DFT results

We ran r2SCAN+rVV10 on Ni$_{2}$CaLiP$_{2}$ in P-3m1 and found that its hyperbolic bandwidth is 0.00 eV, its chroma C* is 14, its CIELAB L* is 70, its color coordinate a* is -2, its yellowness (b*) is 14 and its minimum ħω_p over polarizations is 3.40 eV.
When Sc$_{6}$AsS$_{5}$ in C2/m is calculated with r2SCAN, with independent particles, the k (film, λ = 365 nm) is 0.99 and the film n at 365 nm is 2.44.
When the (001) surface of Pb3TiO5 in P21 is calculated with r2SCAN, the specific surface energy is 0.38 J m-2.
We ran r2SCAN on Li4Ca3Si2N6 in C2/m (no spin) and found that its ΔH$_{f}$ is -1.15 eV atom⁻¹.
We ran r2SCAN on HoCoGe in Pnma and found that its mean atomic volume is 17.3 Å³/atom.
When a (010)-oriented W$_{3}$Sr$_{5}$O$_{14}$ surface in Aea2 is calculated with r2SCAN, the specific surface energy is 0.80 J m-2.
When KScS$_{2}$O$_{8}$ in C2/m is calculated with a photodiode's simulation (drift-diffusion, with HSE06's gap and AMSET on r2SCAN's bands) (remark: for evenly absorbed light, since the calculation absorbs none), the photodiode cut-off frequency is 0.20 GHz and the saturation current density J$_{sat}$ is 56.3 A/cm².
We ran an optimally tuned hybrid (PBE-based, with a spin-orbit correction) on AlSb and found that its calculated difference between the minimum direct gap and the fundamental gap with the optimally tuned hybrid functional is 0.45 eV.
We ran r2SCAN on Fe2Co2Ge in R-3m and found that its density is 8.73 g/cc, its ΔE vs. competing phases is 11 meV per atom, its cohesive energy is 4.70 eV atom⁻¹ and its density of states at the Fermi level is 0.28 per eV per atom.
We ran linear response in PBEsol on InZr3N2 in P63/mmc and found that its electron-phonon mass enhancement parameter λ is 0.66.
When VMn$_{5}$O$_{8}$ in C2/m is calculated with r2SCAN+U, the largest site-resolved magnetic moment is 4.23 μB, the magnetization is 0.29 T and the energetic preference for ferromagnetism over the lowest-lying alternative ordering is -34 meV per magnetic atom.
We ran PBEsol on A15 V$_{3}$As and found that its resistivity ρ at 300 K is 60.7 micro-ohm cm.
In the lab, V3Sb (Pm-3n) shows a volume of 14.71 Å³/atom (diffraction). When A15 V$_{3}$Sb is calculated with r2SCAN, the mean atomic volume is 14.8 Å³/atom.
We ran r2SCAN on Ga$_{4}$Ca$_{3}$ in Immm and found that its density is 3.84 g/cc, its ΔE vs. competing phases is 12 meV per atom, its cohesive energy is 3.07 eV atom⁻¹ and its density of states at the Fermi level is 0.51 per eV per atom.
We ran r2SCAN on AuKSe$_{2}$ in P4/mbm and found that its ΔH$_{f}$ is -0.70 eV atom⁻¹.
We ran r2SCAN+rVV10 on NbCdO$_{3}$Cl in Pnma and found that its electron DOS mass is 0.72 m_e, its hole DOS mass is 16.96 m_e, its minimum energy separation to the next conduction band for states near the CBM is 0.11 eV, its electron effective mass in the lightest direction is 0.54 m_e, its electron effective mass in the heaviest direction is 1.10 m_e and its abs(E$_{c}$↑ − E$_{c}$↓) is 0.00 eV.
We ran r2SCAN on Nb$_{25}$Ca$_{4}$O$_{40}$ in P2/m and found that its minimum ħω_p over polarizations is 1.29 eV, its median-to-maximum ratio of the plasma frequencies along the three principal axes is 0.86, its solar absorptivity of a planar surface is 65 %, its daylight transmittance at a film thickness of 10 nm is 38 %, its LSPR quality factor −ε′/ε″ (λ = 633 nm) is 0.00 and its 633 nm reflectivity is 37 %.
We ran r2SCAN+rVV10 on Te$_{2}$Se in P6$_{3}$mc and found that its incompressibility is 28 GPa.
When Mg$_{2}$CaF$_{6}$ in P-31m is calculated with an optimally tuned hybrid (PBE-based), the calculated difference between the minimum direct gap and the fundamental gap with the optimally tuned hybrid functional is 0.02 eV, the tuned SR EXX fraction is 47.7 % and the Wannier function spread (tuning orbital) is 0.56 Å².
We ran r2SCAN on Hg2ZnS3 in Cmc21 and found that its mean atomic volume is 23.6 Å³/atom.
We ran r2SCAN+U on gamma-V$_{2}$Cu$_{2}$O$_{7}$ and found that its Λ$_{50}$ (r2SCAN+U phonon BTE, 300 K) is 25.3 nm, its 4-phonon to total scattering rate ratio τ$_{4ph}$⁻¹/τ$_{tot}$⁻¹ for heat-carrying modes (phonon BTE, r2SCAN+U, 300 K) is 16.7 % and its r2SCAN+U lattice thermal conductivity at 300 K for a grain size of 50 nm, normalized to the bulk value is 71.6 %.
We ran Boltzmann equation in r2SCAN on GaTlTe$_{2}$ in I4/mcm and found that its mean fractional phonon linewidth at T = 300 K from r²SCAN Boltzmann transport calculations is 17.88 %.
When BiGeTe$_{3}$ in P-31m is calculated with strained cells' levels (r2SCAN, without spin-orbit coupling), the valence-band deformation potential is 4.1 eV.
We ran r2SCAN on Ag$_{2}$MgSr in Pnma and found that its ΔH$_{f}$ is -0.22 eV atom⁻¹.